{"compound": "TiNiSb", "space_group": "F-43m", "method": "r²SCAN+D3", "spin moment of Ti [μB]": 0.41}
{"compound": "rhombohedral titanium trifluoride", "space_group": "R-3c", "method": "DFT (LDA)", "spin moment of Ti [μB]": 0.50}
{"compound": "α-TiPd", "method": "revTPSS", "spin moment of Ti [μB]": 0.00}
{"compound": "β-Ti3Au", "space_group": "Pm-3n", "method": "MS2", "spin moment of Ti [μB]": 0.00}
{"compound": "η-Ti4Ni2O", "method": "DFT-HSE06", "spin moment of Ti [μB]": 0.52, "spin moment of Ni [μB]": 0.57}
{"compound": "perovskite YTiO3", "space_group": "Pnma", "measured": "ordered moment 0.753 μB (for Ti, 2 K, neutron powder diffraction)", "method": "r²SCAN+rVV10", "spin moment of Ti [μB]": 0.65}
{"compound": "B19 TiPt", "method": "HSEsol", "spin moment of Ti [μB]": 0.41}
{"compound": "half-Heusler TiCoSn", "method": "B3LYP", "spin moment of Ti [μB]": 0.35, "spin moment of Co [μB]": 1.78}
{"compound": "Pd2TiIn", "space_group": "Fm-3m", "method": "vdW-DF2", "spin moment of Ti [μB]": 0.00}
{"compound": "Mn5Si3-type pentatitanium trisilicide", "method": "r²SCAN+D4", "spin moment of Ti [μB]": 0.00}
{"compound": "CdI2-type titanium dichloride", "method": "optB88-vdW", "spin moment of Ti [μB]": 1.09}
{"compound": "Ti5Ge3", "space_group": "P63/mcm", "method": "BLYP", "spin moment of Ti [μB]": 0.00}
{"compound": "A15 Ti3Ir", "space_group": "Pm-3n", "method": "BLYP", "spin moment of Ti [μB]": 0.00}
{"compound": "C14 TiMn2", "method": "DFT-r2SCAN", "spin moment of Ti [μB]": 0.49, "spin moment of Mn [μB]": 2.85}
{"compound": "B2 TiCo", "method": "revPBE+D3", "spin moment of Ti [μB]": 0.01, "spin moment of Co [μB]": 0.91}
{"compound": "spinel LiTi2O4", "space_group": "Fd-3m", "method": "rev-vdW-DF2", "spin moment of Ti [μB]": 0.00}